Sc₃Ru₂Tl [P4/mmm] | HSE06 (remark: without LO-TO splitting) | top zone-centre optical mode: 326 cm^-1
Al₄Pb [I4/m] | PET-OMat-S (machine-learned potential) (remark: without LO-TO splitting) | top zone-centre optical mode: 229 cm^-1
SrCuO₂ [Cmcm], (010) biaxial strain, ε_∥ = -3%, ε_⊥ = 0 | PBEsol (remark: without LO-TO splitting) | top zone-centre optical mode: 647 cm^-1; vs experiment: unstrained SrCuO2 (Cmcm): highest zone-centre phonon = 580 cm⁻¹ (single crystal, polarized far-infrared reflectivity fit)
ZnBiO₂I [I4mm] | MACE-MPA-0 (machine-learned potential) (remark: without LO-TO splitting) | top zone-centre optical mode: 499 cm^-1
ReCoB₂ [Amm2] | MACE-MPA-0 (machine-learned potential) (remark: without LO-TO splitting) | top zone-centre optical mode: 585 cm^-1
SrNiAuCd [R3m], on the lattice of SrNiAuZn | MACE-MPA-0 (machine-learned potential) (remark: without LO-TO splitting) | top zone-centre optical mode: 213 cm^-1
Li₂InGaSe₄ [I4̄] | HSE06 (remark: without LO-TO splitting) | top zone-centre optical mode: 346 cm^-1
Hf₂Ti₃Rh [R3̄m] | PBEsol (remark: without LO-TO splitting) | top zone-centre optical mode: 345 cm^-1
antiperovskite Sc₃InN [Pm3̄m] | HSE06 (remark: without LO-TO splitting) | top zone-centre optical mode: 478 cm^-1
Hf₂N₂O [C2/m] | r2SCAN (remark: without LO-TO splitting) | top zone-centre optical mode: 692 cm^-1
AgCd₂InSe₄ [I4̄2m] | PBEsol (remark: without LO-TO splitting) | top zone-centre optical mode: 203 cm^-1
CuNbO₃ [C2/m], (001) biaxial strain, ε_∥ = +2%, ε_⊥ = 0 | PBEsol (remark: without LO-TO splitting) | top zone-centre optical mode: 880 cm^-1
Ca2In2S5 [P-3m1], -1.6% biaxial strain in the (0001) plane | vdW-DF2 (remark: without LO-TO splitting) | top zone-centre optical mode: 378 cm^-1
Cs₂TaNbO₆ [Amm2] | MACE-MPA-0+D3(BJ) (machine-learned potential) (remark: without LO-TO splitting) | top zone-centre optical mode: 804 cm^-1
BaSn₂ [Imma] | PBEsol (remark: without LO-TO splitting) | top zone-centre optical mode: 132 cm^-1
RuAgZn₂ [P4/mmm] | vdW-DF3-opt1 (remark: without LO-TO splitting) | top zone-centre optical mode: 235 cm^-1